Calculated properties

ZrTiSe2Te2 (P3m1); r²SCAN+D3(BJ) (remark: without LO-TO splitting); highest optical phonon frequency at Γ 282 cm⁻¹
barium metavanadate (BaV2O6) (Pbam), at the lattice parameters of BaNb2O6; PET-OMat-S+D3(BJ) (machine-learned potential) (remark: without LO-TO splitting); highest optical phonon frequency at Γ 855 cm⁻¹
In4NPAs2 (R3m); HSE06 (remark: without LO-TO splitting); highest optical phonon frequency at Γ 513 cm⁻¹
silica (SiO2) (Ibam), (010) biaxial strain, ε = -3.6%; r²SCAN (remark: without LO-TO splitting); highest optical phonon frequency at Γ 1251 cm⁻¹; vs observed: unstrained SiO2 (rutile (stishovite), P42/mnm): highest zone-centre phonon = 967 cm⁻¹ (Raman scattering)